InGaAlN3 [P3m1], -2.25% biaxial strain in the (0001) plane, other dimensions held by MACE-MPA-0 (machine-learned potential) => strain energy 16.23 meV/atom, average of the two in-plane principal stresses (tension taken as positive) -9.633 GPa
trigonal CuCo₂Hf [#156] by PW91 (remark: doubtful: it includes the strain energy of another functional's geometry) => formation enthalpy 0.32 eV atom⁻¹
marcasite-type RuAs2 [Pnnm], +0.8% biaxial strain in the (001) plane by MACE-MPA-0 (machine-learned potential) => volume per atom 17.3 Å³ per atom; vs experiment: unstrained RuAs2 (Pnnm): volume 16.61 Å³/atom (diffraction)
tetragonal Nb₅Se₄ [#87] by DFT-r2SCAN => formation enthalpy -0.80 eV atom⁻¹
Ru2Co3Cu5 [P-6m2] by DFT-PBE => volume per atom 12.2 Å³ per atom
alpha-Pd₃Nb, biaxial ε∥ = +1.6%, (100) plane by SCAN => mean density of states in a window of roughly ±0.2 eV centred on EF 0.442 states/eV per atom, Fermi velocity averaged over the Fermi surface 4.796 10⁵ m/s
rhombohedral NiCo₃GeSi₃ [#146] by DFT-PBEsol => mean density of states in a window of roughly ±0.2 eV centred on EF 0.391 states/eV per atom
NaLiTaNbO6 [R3], -0.75% biaxial strain in the (0001) plane by DFT-PBE => calculated band gap Eg 3.25 eV
rhombohedral AlIn₃P₂As₂ [#160], same cell size and shape as Ga₃AlP₂As₂ by TPSS => calculated band gap Eg 1.08 eV
triclinic H₂ZnSO₅ [#2], biaxial ε∥ = -1.2%, (100) plane by HSE06@PBE => calculated lowest direct bandgap 6.661 eV
orthorhombic WZrSi₂ [#47], under 9 GPa by DFT-r2SCAN => longest Si–neighbour distance in the first coordination sphere 2.979 Å, volumetric change -4.896 %
trigonal Ru₂Pt [#164] by DFT-r2SCAN => calculated band gap Eg 0.00 eV
Zr2PtZn [P4mm] by DFT (LDA) => mean density of states in a window of roughly ±0.2 eV centred on EF 0.628 states/eV per atom, Fermi velocity averaged over the Fermi surface 4.072 10⁵ m/s
hexagonal MgLi [#187] by DFT-PBE (remark: without LO-TO splitting) => ω_max(Γ) 306 cm-1
Hf3Nb5C2N6 [Amm2] by DFT-r2SCAN => volume per atom 11.2 Å³ per atom
Ge2As2STe4 [R3m], +1% biaxial strain in the (0001) plane by DFT (LDA) => volume per atom 25.6 Å³ per atom
Cd2ZnTe3 [P3m1], -2.4% biaxial strain in the (0001) plane by bond-order (force field) => strain energy 8.422 meV/atom, average of the two in-plane principal stresses (tension taken as positive) -1.731 GPa
tetragonal Sn₂BiNaO₆ [#99], under 3 GPa by DFT-r2SCAN => volume per atom 13.2 Å³ per atom
monoclinic VHfO₄ [#4], nonmagnetic calculation by DFT-HSE06 (remark: doubtful: it includes the strain energy of another functional's geometry) => ΔE with respect to the FM-initialized state 930.9 meV per V atom
BaTiO2S [Pm], -1.6% uniaxial strain along [010] by DFT-HSE06 => calculated lowest direct bandgap 2.793 eV
willemite-II Si₃N₄ [#220], under 4 GPa by DFT (LDA) => mean electronic dielectric constant ε∞ 4.667; vs experiment: Si3N4 (amorphous) at ambient pressure: electronic permittivity 3.8
orthorhombic ZnMgCl₄ [#65] by GW (G₀W₀@PBE) => calculated band gap Eg 5.65 eV
kappa-AlFe₃C [#221], biaxial ε∥ = -0.75%, (110) plane by AM05 => mean density of states in a window of roughly ±0.2 eV centred on EF 1.132 states/eV per atom, spin polarization near the Fermi level -43.59 %, largest local magnetic moment (spin contribution) 0.500 μB, strain energy 0.572 meV/atom, average of the two in-plane principal stresses (tension taken as positive) -2.106 GPa
tetragonal AlInP₂ [#115], biaxial ε∥ = +1.6%, (001) plane by PW91 => softest optical mode frequency at q = 0 (negative if unstable) 102.6 cm-1